Simulation summary

Formula & Symmetry & Case & expt. & Method & Remark & Result \\
\hline
tetragonal IrO$_{4}$Ta & No. 109 & - & - & SevenNet-l3i5 (machine-learned potential) & - & formation energy from the elements -1.84 eV per atom \\
orthorhombic AuMgRbS$_{2}$ & No. 67 & - & - & r2SCAN+SOC & - & atomic volume 25.8 Å³ per atom \\
trigonal Al$_{8}$BaY$_{3}$ & No. 156 & - & - & DFT-PBEsol & - & bulk elastic modulus 70 GPa \\
Co2GaAl & P4/mmm & - & - & PET-OMAD-S (machine-learned potential) & - & bulk elastic modulus 181 GPa \\
orthorhombic MgSSeZn & No. 25 & - & - & DFT-HSE06 & - & computed minimum direct band gap 3.160 eV \\
rhombohedral AlO$_{2}$Pd & No. 166 & - & - & DFT-PBEsol & - & atomic volume 10.3 Å³ per atom \\
Sr2Cu2In & Immm & - & - & DFT-PBEsol & - & lowest Γ-point phonon frequency excluding acoustic modes (imaginary reported as negative) 90.45 cm-1 \\
monoclinic S$_{2}$Sc$_{4}$SeSi & No. 10 & - & - & DFT-PBEsol & - & electronic density of states near the Fermi level (within about 0.2 eV) 0.389 states/eV per atom; shear modulus (VRH average) 59.82 GPa; Hill-averaged Young's modulus 148.2 GPa; Poisson's ratio ν$_{H}$ in the Hill approximation 0.239; longitudinal wave velocity of the polycrystalline aggregate 6.631 km s⁻¹; transverse wave speed c$_{T}$ in a polycrystalline solid 3.885 km s⁻¹ \\
tetragonal As$_{5}$BGa$_{2}$In$_{2}$ & No. 119 & - & - & DFT-r2SCAN & - & atomic volume 22.9 Å³ per atom \\
Cd2Hg3Te5 & R3m & -1% biaxial strain in the (0001) plane & - & DFT-r2SCAN & - & lowest Γ-point phonon frequency excluding acoustic modes (imaginary reported as negative) 16.16 cm-1 \\
Pt5Au & P4/mmm & -2.4% biaxial strain in the (001) plane & - & DFT-HSE06 & doubtful & strain energy E$_{s}$ 8.658 meV atom⁻¹ \\
AuGaSe2 & P42/m & +2% biaxial strain in the (110) plane, other dimensions held & - & SCAN0 & - & computed minimum direct band gap 4.698 eV \\
rhombohedral FeLiO$_{6}$Pb$_{2}$ & No. 146 & - & - & DFT-PBEsol & - & bulk elastic modulus 75 GPa \\
cadmium germanium phosphide chalcopyrite & - & (001)-plane biaxial strain: -1% & - & DFT-HSE06 & - & lowest Γ-point phonon frequency excluding acoustic modes (imaginary reported as negative) 66.30 cm-1 \\
monoclinic SnP (tin monophosphide) & No. 8 & - & - & DFT-r2SCAN & - & electronic density of states near the Fermi level (within about 0.4 eV) 0.068 states/eV per atom \\
Hf3STe5 & P3m1 & - & - & DFT (LDA) & - & formation energy from the elements -0.96 eV per atom \\
HgSe & Pnma & -2.25% biaxial strain in the (100) plane, other dimensions held & unstrained HgSe (F-43m): band gap = 0.0 eV (zero-gap material) & r2SCANh & - & computed electronic band gap 0.85 eV \\
orthorhombic AlInO$_{3}$ & No. 31 & - & - & SevenNet-0 (machine-learned potential) & - & lowest Γ-point phonon frequency excluding acoustic modes (imaginary reported as negative) -81.33 cm-1 \\
hexagonal C$_{2}$GeMo$_{4}$Sb & No. 187 & - & - & vdW-DF-cx & - & computed electronic band gap 0.00 eV \\
Mg3ZnGe4As8 & P1 & - & - & rev-vdW-DF2 & doubtful: it includes the strain energy of another functional's geometry & mixing energy relative to ZnGeAs$_{2}$ and MgGeAs$_{2}$ in the Pna21 structure 4.998 meV atom⁻¹ \\
trigonal Al$_{4}$In$_{2}$P$_{5}$Sb & No. 156 & - & - & PBEsol+D3(BJ) & doubtful: it includes the strain energy of another functional's geometry & formation energy from the elements -0.28 eV per atom \\
tetragonal Au$_{3}$MgTi$_{2}$ & No. 123 & - & - & SevenNet-l3i5 (machine-learned potential) & doubtful: it relaxed to a cell whose proportions differ from the given one's by over 8% & lowest Γ-point phonon frequency excluding acoustic modes (imaginary reported as negative) 46.09 cm-1 \\
tetragonal Al$_{2}$CoFeMn$_{2}$ & No. 139 & - & - & DFT-PBEsol & - & bulk elastic modulus 182 GPa \\
triclinic BrC$_{2}$NO & No. 2 & 3 GPa & - & r2SCAN+D3(BJ) & - & lowest Γ-point phonon frequency excluding acoustic modes (imaginary reported as negative) 54.27 cm-1 \\
rhombohedral Mo$_{4}$Ti$_{3}$ & No. 160 & - & - & DFT-HSE06 & doubtful: it includes the strain energy of another functional's geometry & formation energy from the elements -0.07 eV per atom \\
trigonal Hg$_{5}$S$_{2}$Te$_{4}$Zn & No. 156 & - & - & DFT (LDA) & doubtful: it includes the strain energy of another functional's geometry & formation energy from the elements -0.21 eV per atom \\
monoclinic CrNbO$_{6}$Sr$_{2}$ & No. 12 & 4 GPa & - & DFT-r2SCAN & not the ground state & maximum site-projected spin moment 2.461 μB \\
hexagonal VP (vanadium phosphide) & No. 187 & - & VP (P63/mmc): volume = 13.62 Å³/atom (diffraction) & PET-MAD-S 1.6 (machine-learned potential) & - & atomic volume 13.2 Å³ per atom \\
triclinic C$_{5}$Ge$_{3}$Si$_{2}$Sn$_{2}$ & No. 1 & - & - & DFT-r2SCAN & doubtful: the cell and its end members may not have kept one structure & mixing energy relative to SnGe$_{4}$Si and SnC$_{4}$Si in the Cm structure 104.6 meV atom⁻¹ \\
GdCuMnGe2 & I-4m2 & - & - & DFT-PBEsol & without LO-TO splitting & highest phonon wavenumber at q = 0 (without LO–TO splitting) 268 cm-1 \\
Zr2Pt2GaSb & I-42d & - & - & DFT-PBEsol & without LO-TO splitting & highest phonon wavenumber at q = 0 (without LO–TO splitting) 236 cm-1 \\
cubic CaF$_{2}$ (calcium fluoride) & No. 225 & under +1.12% shear between [110] and [001] & unstrained CaF2 (Fm-3m): band gap = 12.0 eV (approximate value) & DFT-HSE06 & - & computed electronic band gap 9.31 eV \\